Within PET-OMat-S (machine-learned potential), SnHg₂GeAs₄ (I4̄) is found to have a C44 of 29.24 GPa, a Poisson's ratio (Hill) of 0.315, a longitudinal sound velocity v_l (polycrystalline) of 3.510 km s⁻¹, a speed of sound (shear waves, polycrystal) of 1.824 km s⁻¹ and an elastic-constant Debye temperature T_D of 199.7 K. CdZnSnO4 (Imma) was studied in SCAN+rVV10, where its calculated E_g^dir equals 0.970 eV. Within MACE-MPA-0 (machine-learned potential), LiKRbAs (P2₁/m) is found to have a formation enthalpy of -0.42 eV/atom. ordered AlAs₀.₂Sb₀.₈ (Cm) was studied in DFT (PBEsol), where its frequency of the lowest Γ-point optical mode (negative values denote imaginary frequencies) equals 56.72 cm⁻¹. tellurium(IV) oxide (Fdd2) was studied in r²SCANh (remark: doubtful: the step to a band edge, which was taken from another method's bands, may not hold here), where its calculated bandgap equals 4.34 eV. Measurements on TeO2 (amorphous) find an optical gap of 3.79 eV (bulk glass). NiCo₂VTa₂ (C2/m) was studied in r2SCAN meta-GGA, where its calculated bandgap equals 0.00 eV. Cu₂NbHfSi₄ (P4mm) was studied in r2SCAN meta-GGA, where its D(E) averaged from about 0.2 eV below to about 0.2 eV above E_F equals 0.179 states/eV per atom. Within HSE06 hybrid DFT, divanadium trisulfide (R3̄c) (at 4 GPa) is found to have a calculated bandgap of 0.00 eV. Within PET-OMAD-S (machine-learned potential), Ag₂BeGeTe₃Se (P1) (+3% biaxial strain in the (001) plane, other dimensions held) is found to have an E_strain of 15.69 meV/atom and a direction-averaged in-plane stress σ_ip (positive for tension) of 2.950 GPa. Within SevenNet-0 (machine-learned potential), KAgF2 (R-3m) (remark: doubtful: it relaxed to a cell whose proportions differ from the given one's by over 8%) is found to have a cell volume per atom of 23.6 A^3/atom. CdSb₂ (I4₁22) was studied in MACE-MPA-0 (machine-learned potential), where its G_VRH equals 10.69 GPa, its Hill Young's modulus E_H equals 28.39 GPa, its C11 equals 31.38 GPa, its C12 equals 23.65 GPa, its C13 equals 24.32 GPa and its C33 equals 44.83 GPa. nine-layer rhombohedral barium ruthenium trioxide (-1.6% uniaxial strain along [0001]) was studied in HSE06 hybrid DFT, where its cell volume per atom equals 13.4 A^3/atom. In the lab, unstrained BaRuO3 (R-3m) shows a volume of 13.78 Å³/atom (diffraction).